Calculated properties

PbHgSeTe (P3m1, no. 156) by HSE06@PBE (remark: doubtful: the step to a band edge, which was taken from another method's bands, may not hold here) -> calculated band gap 0.2 eV
Mn9PtNi2 (P4/mmm, no. 123) by DFT-PBEsol (remark: not the ground state; doubtful) -> density of states within about 0.4 eV of the Fermi level 1.411 states/eV per atom, spin polarisation near the Fermi level 8.44 %, largest spin moment on one atom 0.433 μB
ordered Sc0.75Al0.25N (Cmmm, no. 65) by DFT-HSE06 -> calculated smallest direct gap 1.297 eV
Ta5C3Si2 (C2/m, no. 12), under an applied pressure of 3 GPa by DFT-r2SCAN -> calculated band gap 0.0 eV
Sc2FeBiO6 (R3) by DFT-PBE -> volume 13 Å³/atom
MgZnSn4O10 (Amm2) by DFT (LDA) -> calculated band gap 1.3 eV
IrMoO4 (Cmmm, no. 65), under an applied pressure of 20 GPa by DFT-PBE (remark: not the ground state) -> lattice constant a 6.304 Å, lattice constant b 6.363 Å, lattice constant c 3.123 Å, density 9.336 g/cm³, mean distance to the nearest neighbour 1.939 Å, shortest distance from O to its first shell of neighbours 1.920 Å
Pd2Si (P-62m, no. 189), under an applied pressure of 5 GPa by DFT-PBE -> volume 14 Å³/atom [lab value: Pd2Si (P-62m) at ambient pressure: volume = 13.94 Å³/atom (diffraction)]
CaF2 (P42/mnm), at 2.5 GPa by DFT-PBEsol -> volume 15 Å³/atom [lab value: CaF2 (Fm-3m) at ambient pressure: volume = 13.50 Å³/atom (100 K, diffraction)]
Sn2Al (I4/mmm) by DFT-PBE -> lattice constant a 3.389 Å, lattice constant c 12.66 Å, density 6.037 g/cm³, mean distance to the nearest neighbour 3.057 Å
GaTe, atomically thin sheet by DFT-PBEsol -> calculated band gap 1.5 eV
AgCuO4 (Imma, no. 74) by DFT (LDA) -> magnetic moment 0.0 μB/atom
rhombohedral Sb (R-3m, no. 166), under an applied pressure of 2 GPa by DFT (LDA) (remark: doubtful) -> density of states within about 0.2 eV of the Fermi level 0.078 states/eV per atom
YSc2AlN4 (R-3m, no. 166) by DFT-PBEsol (remark: doubtful: the gap is so narrow that the bands may be crossed or inverted) -> calculated band gap 0.1 eV
W2Re2SSe7 (Pm), +2.4% uniaxial strain along [100] by rVV10 -> density of states within about 0.4 eV of the Fermi level 0.389 states/eV per atom, energy relative to the unstrained cell 4.160 meV/atom, uniaxial stress, positive in tension 2.712 GPa
Ba3NP (Pm-3m, no. 221) by DFT-PBEsol -> longitudinal speed of sound in a polycrystal 4.032 km/s, transverse speed of sound in a polycrystal 2.372 km/s, elastic Debye temperature 249.5 K
KNi2Se2 (I4/mmm), +0.8% biaxial strain in the (001) plane by DFT-PBEsol -> lattice constant a 3.907 Å, lattice constant c 12.66 Å, density 5.404 g/cm³, mean distance to the nearest neighbour 2.545 Å, shortest distance from Se to its first shell of neighbours 2.349 Å, longest distance from Se to its first shell of neighbours 2.349 Å [lab value: unstrained KNi2Se2 (I4/mmm): a = 3.909, c = 13.412 Å (300 K, diffraction)]
WMo3S8 (Pmm2), +1% biaxial strain in the (010) plane by PBE+D3(BJ) -> longest distance from Mo to its first shell of neighbours 2.414 Å, strain normal to the (010) plane -0.334 %
AlH2F (P4/mmm, no. 123) by PET-MAD-S 1.6 (machine-learned potential) -> lowest optical phonon at the zone centre (negative if imaginary) 246.1 cm⁻¹
GaAlN2 (Cm) by vdW-DF-cx -> electron effective mass 0.24 m_e
Tl4AgScH8 (Cmmm) by PET-MAD-S 1.6 (machine-learned potential) (remark: without LO-TO splitting) -> highest zone-center phonon 1704 cm-1
MgAl2SnO6 (P-3m1), -3% biaxial strain in the (0001) plane by PBE+D3(BJ) -> lattice constant a 3.007 Å, lattice constant c 14.04 Å, density 4.426 g/cm³, mean distance to the nearest neighbour 1.871 Å, shortest distance from Mg to its first shell of neighbours 2.067 Å, longest distance from Mg to its first shell of neighbours 2.067 Å
TaNbCN (R3m, no. 160) by DFT (LDA) -> density of states within about 0.2 eV of the Fermi level 0.299 states/eV per atom, mean Fermi velocity 7.808 10⁵ m/s
Mg3Al (Pm-3m, no. 221) by r2SCAN+rVV10 -> bulk modulus 49 GPa
LiAg3O2 (Ibam, no. 72) by DFT-PBE -> hole mass (harmonic mean over directions) 0.514 m_e
ordered In0.75Al0.25N (Pm, no. 6) by PET-OMAD-S (machine-learned potential) -> volume 14 Å³/atom
hexagonal-diamond Ge (P63/mmc), -2.4% biaxial strain in the (10-10) plane, other dimensions held by GFN1-xTB (tight binding) (remark: without LO-TO splitting) -> highest zone-center phonon 253 cm-1 [lab value: unstrained Ge (4-layer polytype, P63/mmc): highest zone-centre phonon = 299 cm⁻¹ (powder, Raman)]
In2Al2AsPSb2 (Pmm2, no. 25), uniaxial [100] strain of -4.5% by DFT-PBE -> longest distance from In to its first shell of neighbours 2.795 Å, mean transverse strain 1.324 %
YSc2InN4 (I-4m2) by MACE-MPA-0+D3(BJ) (machine-learned potential) -> volume 12 Å³/atom
IrCu2 (P-3m1, no. 164) by WC -> density of states within about 0.2 eV of the Fermi level 0.706 states/eV per atom
MoRu (P4/mmm, no. 123) by DFT-PBE (remark: without LO-TO splitting) -> highest zone-center phonon 206 cm-1
Cs2MgH2F2 (I4/mmm, no. 139), uniaxial strain ∥ [001]: +3%, transverse dimensions constant by HSE06@PBE -> calculated smallest direct gap 4.867 eV